Task: estimate the r2SCAN result for Ta$_{2}$TiSi$_{3}$C$_{6}$ (space group P3m1, #156) (+1% biaxial strain in the (11-20) plane).
Answer: volume 12 Å³ per atom

Q: What does TPSS give for Nb (space group Fd$\bar{3}$m, #227)?
A: The volume is 19 Å³ per atom.
Experiment gives Nb (Im-3m) a volume of 18.56 Å³/atom (diffraction).

Task: estimate the PET-OMat-S (machine-learned potential) result for Hf$_{2}$Co$_{6}$C (space group Fm$\bar{3}$m, #225).
Answer: volume 12 Å³ per atom

Task: estimate the PBEsol result for ReRh5Ni2 (space group I4/mmm) (at 4 GPa).
Answer: volume 13 Å³ per atom

Task: estimate the MACE-MPA-0 (machine-learned potential) result for La$_{8}$P$_{4}$Se$_{2}$S (space group C2/m, #12) (-2.4% uniaxial strain along [010]).
Answer: volume 29 Å³ per atom

Task: estimate the r2SCAN result for NaAlSi (space group P4/nmm, #129).
Answer: volume 21 Å³ per atom
Experiment gives it a volume of 21.03 Å³/atom (diffraction).

Task: estimate the r2SCAN result for GeSiC (space group I4$_{1}$md, #109).
Answer: volume 14 Å³ per atom

Q: What does MS2 give for GeSb$_{3}$ (space group R$\bar{3}$m, #166)?
A: The volume is 27 Å³ per atom.

Q: What does r2SCAN give for ordered Ta$_{0.5}$Nb$_{0.5}$B$_{2}$ (space group Cmmm, #65)?
A: The volume is 9 Å³ per atom.

Q: What does PBEsol give for SnFe$_{3}$ (space group Pm$\bar{3}$m, #221)?
A: The volume is 13 Å³ per atom.
Measurements on SnFe3 (P63/mmc) find a volume of 13.98 Å³/atom (diffraction).

Q: What does PET-OMAD-S (machine-learned potential) give for Zr$_{4}$HfAlN$_{6}$ (space group C2/m, #12) (+0.5% biaxial strain in the (001) plane)?
A: The volume is 13 Å³ per atom.

Task: estimate the MACE-MPA-0 (machine-learned potential) result for IrCo$_{4}$Ni$_{2}$ (space group R3m, #160).
Answer: volume 12 Å³ per atom

Q: What does rVV10 give for GaNF (space group C2/m, #12)?
A: The volume is 19 Å³ per atom.

Q: What does PBEsol give for MnRh$_{2}$WO$_{8}$ (space group Cmmm, #65) (-3.6% biaxial strain in the (100) plane)?
A: The volume is 10 Å³ per atom.

Task: estimate the PET-OMAD-S (machine-learned potential) result for In4SbSe3 (space group I4/mmm) (+1% biaxial strain in the (001) plane).
Answer: volume 25 Å³ per atom

Q: What does r2SCAN give for CsCl-type VRu (at 8 GPa)?
A: The volume is 13 Å³ per atom.
When VRu (Pm-3m) at ambient pressure is measured, the volume is 13.37 Å³/atom (diffraction).